DFT results

ordered Ba0.5Ca1.5Au (space group C2/m, no. 12) | r²SCAN | atomic volume 34 Å^3/atom
CoPt6Cu (space group P4/mmm, no. 123) | r²SCAN | atomic volume 14 Å^3/atom
Ta2W2O11 (space group C2, no. 5) | r²SCAN | atomic volume 19 Å^3/atom
CsMgAsO4·6H2O (space group F-43m, no. 216) | r²SCAN | atomic volume 11 Å^3/atom [experiment: volume 10.49 Å³/atom (293 K, diffraction)]
Ti4RhAg (space group P4/mmm, no. 123) | r²SCAN | atomic volume 16 Å^3/atom
Cu7Cd4As (space group Pnnm, no. 58) | r²SCAN | atomic volume 15 Å^3/atom [experiment: volume 14.93 Å³/atom (293 K, diffraction)]
Cu2F3 (space group Imm2, no. 44) | r²SCAN | atomic volume 12 Å^3/atom
Y5GeSi2 (space group I4/mcm, no. 140) | r²SCAN | atomic volume 24 Å^3/atom
FeIr4Ga3 (space group P4/mmm) | r²SCAN | atomic volume 14 Å^3/atom
Nb2VGa2 (space group P4/mbm) | r²SCAN | atomic volume 16 Å^3/atom
Bi3AsTe3S3 (space group R3m, no. 160) | r2SCAN+rVV10 | atomic volume 29 Å^3/atom
CeMgTl (space group P-62m, no. 189) | r²SCAN | atomic volume 28 Å^3/atom [experiment: volume 27.32 Å³/atom (diffraction)]
C13H13ClN4O6 (space group P-1, no. 2) | r2SCAN+rVV10 | atomic volume 10 Å^3/atom
LiSc3Br8 (space group R-3m, no. 166) | r2SCAN+rVV10 | atomic volume 27 Å^3/atom
Ti2Ni2Ga (space group P4/mbm, no. 127) | r²SCAN | atomic volume 14 Å^3/atom
LaMgIn6 (space group P4/mmm, no. 123) | r²SCAN | atomic volume 26 Å^3/atom
Ca3Mg3In2Ga (space group P-62m, no. 189) | r²SCAN | atomic volume 26 Å^3/atom
CuCd(SeO3)2 (space group P21/c, no. 14) | r²SCAN | atomic volume 14 Å^3/atom [experiment: volume 14.13 Å³/atom (293 K, diffraction)]
NbPtGe (space group Pnma, no. 62) | r²SCAN | atomic volume 16 Å^3/atom
K2NaInBr6 (space group P21/c, no. 14) | r2SCAN+rVV10 | atomic volume 31 Å^3/atom
Ra2CoMoO6 (space group Fm-3m, no. 225) | r2SCAN+U | atomic volume 14 Å^3/atom
MgIrPdIn (space group F-43m, no. 216) | r²SCAN | atomic volume 16 Å^3/atom
Ni3Rh3Pt2 (space group Pmmm, no. 47) | r²SCAN | atomic volume 13 Å^3/atom
LaGaN (space group R-3m) | r²SCAN | atomic volume 19 Å^3/atom
TaPd12Au3 (space group P4/mmm, no. 123) | r²SCAN | atomic volume 15 Å^3/atom
BPSe4 (space group P222, no. 16) | r2SCAN+rVV10 | atomic volume 24 Å^3/atom
Rb2CaVF6 (space group Fm-3m) | r2SCAN+U | atomic volume 16 Å^3/atom
NaPu2Br6 (space group R3, no. 146) | r2SCAN+U | atomic volume 36 Å^3/atom
Y6Ir5 (space group Immm, no. 71) | r²SCAN | atomic volume 22 Å^3/atom
SrMgAg4Al2 (space group R-3m) | r²SCAN | atomic volume 21 Å^3/atom
Nb3Al2N (space group P4132, no. 213) | r²SCAN | atomic volume 15 Å^3/atom
V5FeRu2 (space group I4/mmm, no. 139) | r²SCAN | atomic volume 13 Å^3/atom